| compound | space group | functional | remark | atomic volume [Å³/atom] | lab value |
|---|---|---|---|---|---|
| tetragonal FeCu₄S₄ | I4̄2m, no. 121 | r2SCAN meta-GGA | - | 17 | - |
| monoclinic PbSn₃Se₄ | Pm, no. 6 | rev-vdW-DF2 | - | 27 | - |
| CaCdV2O7 | C2 | DFT-LDA | - | 14 | - |
| SnC | P2/m | DFT (PBEsol) | doubtful: it relaxed to a cell whose proportions differ from the given one's by over 8% | 23 | - |
| monoclinic SiGe | C2, no. 5 | r2SCAN meta-GGA | - | 21 | - |
| orthorhombic Fe₆CoPd₅ | Immm, no. 71 | PET-OMat-S (machine-learned potential) | - | 13 | - |
| monoclinic CaIrGaAl | C2/m, no. 12 | DFT (PBEsol) | - | 19 | - |
| Fe4CoPdNi2 | I4mm | DFT (PBEsol) | - | 11 | - |
| AlGeTe3 | P-31m | r²SCAN+D3(BJ) | - | 30 | - |
| vacancy-ordered double perovskite Rb₂TiCl₆ | Fm3̄m, no. 225 | DFT-LDA | - | 24 | volume 27.13 Å³/atom (diffraction) |
| tetragonal Pd₅Zn | P4/mmm, no. 123 | DFT (PBEsol) | - | 14 | - |
| monoclinic Ba₂SrSTeSe | Pm, no. 6 | SevenNet-0 (machine-learned potential) | - | 36 | - |
| tetragonal LaPdZnGe₂ | I4̄m2, no. 119 | DFT (PBEsol) | - | 19 | - |
| cubic Ca₆Mg₂N | Fm3̄m, no. 225 | r2SCAN meta-GGA | - | 31 | - |
| monoclinic K₂SCl₆ | C2/m, no. 12 | PET-OMAD-S (machine-learned potential) | - | 25 | - |
| hexagonal TaVGe | P6̄2m, no. 189 | SevenNet-l3i5 (machine-learned potential) | - | 15 | - |
| monoclinic Cs₂Tl₃IBr₄ | Cm, no. 8 | PET-MAD-S 1.6+D3(BJ) (machine-learned potential) | - | 42 | - |
| tetragonal NaLiMnBr₄ | I4̄, no. 82 | PET-OMat-S (machine-learned potential) | - | 34 | - |
| orthorhombic Co₄ZrNbGe₄ | Cmmm, no. 65 | HISS+SOC | - | 14 | - |
| monoclinic Ir₂As₂TeSe | P2₁, no. 4 | DFT (PBEsol) | - | 19 | - |
| orthorhombic Nb₃Ag₂ | Fmmm, no. 69 | HSE06 hybrid DFT | - | 18 | - |
| HfAs | Cmcm | r²SCAN+SOC | - | 19 | - |
| Ba3In2As4 | C2/m | HSE06 hybrid DFT | - | 32 | - |
| RbCdInIBr5 | P1 | r2SCAN meta-GGA | - | 38 | - |